Computed values

With the study of adsorption in HSE06+D4 (starting from r2SCAN's structures), we obtain for monoclinic Zr5TiN6(101) surface (C2/m) an adsorption energy of S by HSE06+D4 of -3.39 eV.

With r2SCAN, we obtain for half-Heusler ScAuSn (F-43m) a shear modulus of 51 GPa and a Young's modulus of 131 GPa.

With r2SCAN, we obtain for orthorhombic CrCo6Ga5 (Cmmm) a density of 8.96 g/cm³, an energy above competing phases of 20 meV/atom, a cohesive energy of 3.97 eV/atom and a states at Fermi level of 0.41 per eV per atom.

Calculations on triclinic KTi5Te10 (P-1) with r2SCAN+rVV10 (remark: the magnetic order is undecided) yield a largest atomic moment of 0.30 μB, a magnetisation of 0.03 T, a size of the spin polarisation at Fermi level of 55 % and a lead of parallel spins over the best other order of 0.0 meV per magnetic atom.

With r2SCAN, we obtain for orthorhombic CuSbS (Pnma) a net moment of 0.0 μB/atom.

With r2SCAN, we obtain for orthorhombic Ti3RhN (Cmcm) a surface energy of the lowest termination of the easiest face of 2.12 J/m² and a work function of the lowest termination of the easiest face of 4.16 eV.

Calculations on tetragonal MgCdSn2P4 (I-4) with the study of doping limits (r2SCAN, against HSE06's band edges) yield a n-type doping limit below the conduction-band bottom of -0.05 eV and a p-type doping limit above the valence-band top of 0.50 eV.

Calculations on trigonal Mg5NbRh6 (P-3m1) (element: Rh) with r2SCAN, initial state alone yield a mean initial-state estimate of the Rh 3d5/2 binding energy of 306.19 eV and a range of the initial-state estimates of Rh 3d5/2 over the sites of 0.93 eV.

Calculations on orthorhombic Li3AlGeO5(010) surface (Pna21) with band alignment in G0W0 (on r2SCAN's bands) yield an ionisation energy by G0W0 at the most stable face of 8.65 eV and an electron affinity by G0W0 of 1.04 eV.

With the study of a defect (r2SCAN, against HSE06's band edges), we obtain for B_As in WZ indium(III) arsenide a defect's formation energy in mid-gap, under the growth that favours it of 2.93 eV.

Calculations on orthorhombic ScTe2S (Cmcm) with r2SCAN+D4 yield a barrier to sliding of 3.55 meV/Å² and a barrier to sliding, at the harder gap if there are two of 3.55 meV/Å².

With r2SCAN, we obtain for the (011) surface of Ba3Pt4Bi4 (Immm) (remark: perhaps lowered by a distortion) a surface energy of 0.6 J/m2.

With r2SCAN, we obtain for the (231) surface of TaW4 (I4/m) a work function of 4.2 eV.

With r2SCAN, we obtain for Gd2GeO5 (P21/c) (remark: the magnetic order is undecided) a largest atomic moment of 6.86 μB, a magnetisation of 0.00 T and a lead of parallel spins over the best other order of -2 meV per magnetic atom.

With r2SCAN, we obtain for orthorhombic YNi4As (Cmmm) an energy of formation of -0.5 eV/atom.

Calculations on tetragonal Mn2Pd7Sn3 (I4/mmm) with r2SCAN yield a density of 10.30 g/cm³, an energy above competing phases of 18 meV/atom, a cohesive energy of 4.24 eV/atom and a states at Fermi level of 0.38 per eV per atom.

With r2SCAN, we obtain for the (021) surface of Rb8Na16Sb8TeSe31 (Cm) a surface energy of 0.3 J/m2.

Calculations on B2 zirconium cobalt(110) surface (Pm-3m) with r2SCAN (remark: on (110), nearest to Co and Zr) yield an energy of H2O's fragments side by side in r2SCAN of -3.23 eV.

Calculations on rhombohedral Ca4Ag3Sn (R-3m) with r2SCAN yield a net moment of 0.0 μB/atom.

Experimentally, LuNi2 (Fd-3m) has a volume of 14.69 Å³/atom (diffraction). With r2SCAN, we obtain for LuNi2 Laves phase (Fd-3m) a volume of 14 Å³/atom.

Calculations on Mg3MoO6 (R-3) (carriers: electrons) with HSE06 yield an electron mass in HSE06, in the lightest direction of 2.92 mₑ, an electron mass in HSE06, in the heaviest direction of 3.37 mₑ, an assured density-of-states mass of the electrons in HSE06 of 6.01 mₑ, a complexity factor of the electrons in HSE06 of 3.6, an assured complexity factor of the electrons in HSE06 of 3.6 and a least vertical distance from the electrons' band to the next, near its edge, in HSE06 of 0.02 eV.

Calculations on cubic ScPt2Pb (Fm-3m) with r2SCAN yield a density of 14.24 g/cm³, a cohesive energy of 5.27 eV/atom and a states at Fermi level of 0.466 per eV per atom.

With an optimally tuned hybrid (PBE-based), we obtain for Cd3BeTe4 (P-43m) a tuned share of exact exchange at short range of 33.8 % and a spread of the Wannier function that it's tuned on of 3.52 Å².

With r2SCAN, we obtain for the (010) surface of Y2AlS (Cmcm) a surface energy of 0.8 J/m2.

With G₀W₀@r2SCAN, we obtain for tetragonal MgCdSi2P4 (I-4) a computed band gap by G0W0 of 2.34 eV.

Calculations on tetragonal Hf2Zr8MnSb5(211) surface (I422) with r2SCAN yield a surface energy of 1.6 J/m2.

Calculations on Ir2NbAl (I4/mmm) with r2SCAN yield a shear modulus of 97 GPa and a Young's modulus of 260 GPa.

With r2SCAN, we obtain for orthorhombic Hf2NbAl (Cmcm) a mean energy of a set of vacancies of 2.01 eV.

Calculations on orthorhombic Mg2GaAsN4 (Pmn21) with G0W0 with spin-orbit coupling yield a computed band gap of 4.0 eV.

With PBEsol, we obtain for orthorhombic Sc2BiTe(011) surface (Pbcm) a work function of 3.6 eV.

With r2SCAN+rVV10, we obtain for hexagonal Th7Te12 (P-6) (remark: the magnetic order is undecided) a net moment of 0.0 μB/atom.

With LDA, we obtain for monoclinic Ta2V3C4 (C2/m) a density of 10.15 g/cm³, an energy above competing phases of 82 meV/atom and a states at Fermi level of 0.42 per eV per atom.